First-principles data

In the lab, P4O10 (amorphous) shows an optical gap of 8.6 eV (UV absorption edge). When hexagonal phosphorus(V) oxide (R3c) is calculated with HSE06 hybrid DFT, the theoretical bandgap is 7.81 eV.
As measured, Ba3V2O8 (R-3m) has a band gap of 3.8 eV (powder, diffuse reflectance). When palmierite-type barium orthovanadate is calculated with r2SCAN0, the theoretical bandgap is 6.64 eV.
When monoclinic Nb₃CuO₈ (P2₁/c) is calculated with PBE0, the formation energy per atom is -2.46 eV/atom.
We ran revPBE+D3 on chalcopyrite ZGP (I-42d) (remark: the highest of several in any direction) and found that its ν_LO(Γ) is 411 1/cm.
In experiments on Co2B (I4/mcm), a = 5.006 Å (295 K, powder XRD). We ran revPBE on tetragonal dicobalt boride (I4/mcm) and found that its unit cell dimension a is 4.976 Å and its lattice constant c is 4.298 Å.
When UB4 (P4/mbm) is measured, a = 7.075, c = 3.979 Å (UB4 type, X-ray diffraction). When tetragonal uranium tetraboride (P4/mbm) is calculated with r2SCAN meta-GGA, the unit cell dimension a is 7.091 Å and the lattice constant c is 4.006 Å.
When monoclinic gadolinium calcium oxoborate (Cm) is calculated with B3LYP, the theoretical bandgap is 6.38 eV.
When triclinic disilver dimolybdate is calculated with revPBE+D3 (remark: of the electrons alone, at long wavelengths), the refractive index is 2.42 and the refractive index anisotropy (Δn) is 0.304.